Crystal; Space group; Case; Functional; Volume [Å³/atom]; experiment
AgNiIn3; P3m1; -; PET-OMat-S (machine-learned potential); 20.6; -
Cs2KMoBr6; Fm-3m; -; HSE06; 37.9; -
ScInTe2; Cm; -; PET-OMat-S (machine-learned potential); 31.4; -
BN; P-6m2; -1.5% uniaxial strain along [1-100]; GFN1-xTB (tight binding); 9.2; unstrained BN (F-43m): volume 5.91 Å³/atom (diffraction)
KCu3Se2; P-3m1; -; LDA; 22.9; -
La2PTe; R-3m; -; r2SCAN+SOC; 30.9; -
La2NiZn; Amm2; +3% biaxial strain in the (001) plane; GGA-PBEsol; 24.6; -
Zr3N4; R-3m; -; r2SCAN+SOC; 12.3; Zr3N4 (I-43d): volume 10.94 Å³/atom (diffraction)
Ta2NbMo5; C2/m; -; HSE06; 16.2; -
Rh2CuAl9; P-3m1; -; r2SCAN+SOC; 14.4; -
Nb8Ni3Ru; C2/m; -; r2SCAN+rVV10; 15.6; -
BeZnSi2Sb2P2; C2; -; PET-OMat-S (machine-learned potential); 22.1; -
ordered Sc0.5In0.5WN3; Pm; (100)-plane biaxial strain: -2%; SevenNet-0 (machine-learned potential); 14.0; -
ScTiP; P4/nmm; -; MS-PBEl; 16.8; -
LuPd2Sn; Fm-3m; -; GGA-PBEsol; 18.1; volume 18.34 Å³/atom (diffraction)
MgCd2PClI2; Pm; -; HSE06; 34.2; -
BeZn2O3; Imm2; -; r²SCAN; 9.9; -
kesterite copper zinc germanium sulfide; I-4; -; GGA-PBEsol; 18.2; -
CaCo2As2; P-3m1; -; GGA-PBEsol; 17.0; -
InPS4; I-4; uniaxial [001] strain of +0.5%; PET-OMat-S (machine-learned potential); 26.3; unstrained InPS4 (I-4): volume 23.87 Å³/atom (diffraction)
ordered Mg0.4Zn0.6S0.2Se0.8; R3m; (10-10)-plane biaxial strain: -0.8%; PBE0; 23.4; -
Ir5Rh; P4/mmm; -; GGA-PBEsol; 14.0; -
IBr (iodine monobromide); P21/c; at 3 gigapascals; LDA; 29.0; -
rhombohedral lanthanum ferrite; R-3c; (0001)-plane biaxial strain: +1.2%; r²SCAN; 12.4; unstrained LaFeO3 (Pnma): volume 12.11 Å³/atom (diffraction)